Compound & Symmetry & Theory & Remark & Total magnetic moment per atom [Bohr magnetons per atom] & measured \\
\hline
trigonal AuPtBa6 & P-31c, No. 163 & r²SCAN & - & 0.06 & - \\
tetragonal AuY5Te4 & I4/m, No. 87 & r2SCAN+rVV10 & - & 0.00 & - \\
triclinic Al31InC16Se8S8 & P1, No. 1 & r2SCANh & - & 0.00 & - \\
CuCrP2Se6 & P21/c & r2SCAN+rVV10 & the magnetic order is undecided & 0.30 & - \\
CsHgBr2Cl & P4/mmm & r²SCAN & - & 0.00 & - \\
monoclinic Al2FeLi3O6 & C2/m, No. 12 & r²SCAN & - & 0.00 & - \\
CrNiP & Pnma & r²SCAN & - & 1.00 & net moment = 0.272 μB/atom (with 9.7% by weight of a second CrNiP phase, at 4.2 K, from an Arrott plot of magnetisation, on a polycrystal) \\
fergusonite YNbO4 & C2/c & HSE06 & - & 0.00 & - \\